| Crystal | Space group | experimental value | Functional | Average volume per atom [Å^3/atom] |
|---|---|---|---|---|
| LaNi₁₀Si₂ | Immm, orthorhombic | - | r²SCAN | 12.1 |
| Ba₂Pd₃As₂ | P2₁/c, monoclinic | - | r²SCAN+rVV10 | 25.0 |
| Cs3NaZn2Cl8 | P-3m1 | - | r²SCAN+rVV10 | 30.4 |
| BaReO₄F | C2/m, monoclinic | - | r²SCAN | 20.6 |
| ZnBeI₄ | I222, orthorhombic | - | r²SCAN+rVV10 | 36.0 |
| Ba6IrAgAu2 | R3 | - | r²SCAN | 42.7 |
| C₄H₂₀B₂₀Te₄ | P1̄, triclinic | - | r²SCAN+rVV10 | 11.2 |
| CaRhSi2 | Cmcm | - | r²SCAN | 18.1 |
| SrInP | Pnma | - | r²SCAN+rVV10 | 27.3 |
| NdCu3Ru4O12 | Im-3 | volume = 10.36 Å³/atom (diffraction) | r²SCAN | 10.4 |
| NiMnI6 | C2/m | - | r²SCAN+U+rVV10 | 33.5 |
| LaIn2GaI6 | R3 | - | r²SCAN+rVV10 | 44.2 |
| Ra₂MgRuO₆ | Fm3̄m, cubic | - | r²SCAN | 13.7 |
| Sr₂CaAu | Pnma, orthorhombic | - | r²SCAN | 38.4 |
| LuWO₄Cl | C2/m, monoclinic | - | r²SCAN | 16.8 |
| Y₂MnIr₄Ge₃ | P4̄m2, tetragonal | - | r²SCAN | 17.7 |